{"compound": "Nb₂MoWSe₈", "space_group": "Pm, #6", "system": "biaxially strained by +2% in the (001) plane", "method": "r²SCAN+D3(BJ)", "lattice constant a [Å]": 5.978, "lattice constant b [Å]": 3.451, "lattice constant c [Å]": 12.82, "density [g/cm³]": 6.974, "shortest distance from W to its first shell of neighbours [Å]": 2.550, "longest distance from W to its first shell of neighbours [Å]": 2.562}
{"compound": "CoRuCuAl₂", "space_group": "P4mm, #99", "method": "DFT-r2SCAN", "lattice constant a [Å]": 2.900, "lattice constant c [Å]": 14.60, "density [g/cm³]": 7.505, "mean distance to the nearest neighbour [Å]": 2.497, "shortest distance from Cu to its first shell of neighbours [Å]": 2.502, "longest distance from Cu to its first shell of neighbours [Å]": 3.146}
{"compound": "Au₃AgSn₃", "space_group": "Cm, #8", "method": "DFT-r2SCAN", "lattice constant a [Å]": 13.26, "lattice constant b [Å]": 4.365, "lattice constant c [Å]": 5.598, "density [g/cm³]": 11.27, "mean distance to the nearest neighbour [Å]": 2.784, "β of the conventional cell [°]": 106.3}
{"compound": "krypton (Kr)", "space_group": "Fm-3m, #225", "system": "at p = 1.5 GPa", "method": "HSE06+D3", "lattice constant a [Å]": 5.426, "density [g/cm³]": 3.485, "mean distance to the nearest neighbour [Å]": 3.836, "shortest distance from Kr to its first shell of neighbours [Å]": 3.836, "longest distance from Kr to its first shell of neighbours [Å]": 3.836, "change in volume [%]": -26.80, "expt.": "Kr (fcc, Fm-3m) at ambient pressure: a = 5.68 Å (82 K); Kr (solid, Fm-3m) at ambient pressure: density = 2.82 g/cm³ (solid state)"}
{"compound": "V₃Ru₂", "space_group": "P4/mmm, #123", "system": "biaxially strained by +1% in the (110) plane", "method": "DFT-r2SCAN", "lattice constant a [Å]": 2.978, "lattice constant c [Å]": 15.16, "density [g/cm³]": 8.771, "mean distance to the nearest neighbour [Å]": 2.556, "shortest distance from V to its first shell of neighbours [Å]": 2.540, "longest distance from V to its first shell of neighbours [Å]": 3.060}
{"compound": "Sr2TaNbO7", "space_group": "Amm2", "method": "DFT-r2SCAN", "lattice constant a [Å]": 5.712, "lattice constant b [Å]": 3.966, "lattice constant c [Å]": 27.29, "density [g/cm³]": 6.027, "mean distance to the nearest neighbour [Å]": 2.045}
{"compound": "β-MoB", "space_group": "Cmcm", "method": "DFT-r2SCAN", "lattice constant a [Å]": 3.146, "lattice constant b [Å]": 8.496, "lattice constant c [Å]": 3.083, "density [g/cm³]": 8.606, "mean distance to the nearest neighbour [Å]": 2.082, "shortest distance from B to its first shell of neighbours [Å]": 1.847, "expt.": "a = 3.142, b = 8.496, c = 3.072 Å (on the paper's own axes), density = 8.5 g/cm³ (β, orthorhombic)"}
{"compound": "Na₂SrSe₂", "space_group": "P-3m1, #164", "method": "DFT-HSE06", "lattice constant a [Å]": 4.616, "lattice constant c [Å]": 7.528, "density [g/cm³]": 3.485, "mean distance to the nearest neighbour [Å]": 2.929, "shortest distance from Se to its first shell of neighbours [Å]": 2.866, "longest distance from Se to its first shell of neighbours [Å]": 3.184}
{"compound": "HfZr2O6", "space_group": "P-3m1", "method": "DFT-r2SCAN", "lattice constant a [Å]": 3.587, "lattice constant c [Å]": 8.786, "density [g/cm³]": 7.751, "mean distance to the nearest neighbour [Å]": 2.187}
{"compound": "K₃Ag₃SbAs", "space_group": "R3m, #160", "system": "at p = 3 GPa", "method": "DFT-HSE06", "lattice constant a [Å]": 5.931, "lattice constant c [Å]": 21.49, "density [g/cm³]": 4.851, "mean distance to the nearest neighbour [Å]": 2.893, "shortest distance from K to its first shell of neighbours [Å]": 3.211, "longest distance from K to its first shell of neighbours [Å]": 4.088}
{"compound": "Al₄B₃As₇", "space_group": "Imm2, #44", "method": "DFT-r2SCAN", "lattice constant a [Å]": 3.709, "lattice constant b [Å]": 25.99, "lattice constant c [Å]": 5.427, "density [g/cm³]": 4.220, "mean distance to the nearest neighbour [Å]": 2.213}
{"compound": "Ge5SnSe4Te2", "space_group": "Pmm2", "method": "DFT-r2SCAN", "lattice constant a [Å]": 3.754, "lattice constant b [Å]": 11.90, "lattice constant c [Å]": 6.957, "density [g/cm³]": 5.626, "mean distance to the nearest neighbour [Å]": 2.721}
{"compound": "HfVW2O10", "space_group": "Cm", "method": "DFT-r2SCAN", "lattice constant a [Å]": 7.701, "lattice constant b [Å]": 7.577, "lattice constant c [Å]": 6.617, "density [g/cm³]": 6.737, "mean distance to the nearest neighbour [Å]": 1.857, "β of the conventional cell [°]": 104.8}
{"compound": "Pt5Ag3", "space_group": "Amm2", "system": "+1% biaxial strain in the (001) plane", "method": "DFT-r2SCAN", "lattice constant a [Å]": 2.802, "lattice constant b [Å]": 16.30, "lattice constant c [Å]": 5.614, "density [g/cm³]": 16.82, "mean distance to the nearest neighbour [Å]": 2.748, "shortest distance from Ag to its first shell of neighbours [Å]": 2.711}
{"compound": "CmPt₂", "space_group": "Fd-3m, #227", "system": "[111] axis strained uniaxially by +1%", "method": "DFT-PBEsol", "lattice constant a [Å]": 7.642, "density [g/cm³]": 18.97, "mean distance to the nearest neighbour [Å]": 2.850, "shortest distance from Pt to its first shell of neighbours [Å]": 2.690, "longest distance from Pt to its first shell of neighbours [Å]": 2.713, "mean transverse strain [%]": -0.258}
{"compound": "C10H6Cl2N2S2", "space_group": "P-1", "system": "at 1 GPa", "method": "HSE06+D3", "lattice constant a [Å]": 6.069, "lattice constant b [Å]": 7.294, "lattice constant c [Å]": 12.36, "density [g/cm³]": 1.815, "mean distance to the nearest neighbour [Å]": 1.297, "shortest distance from N to its first shell of neighbours [Å]": 1.291}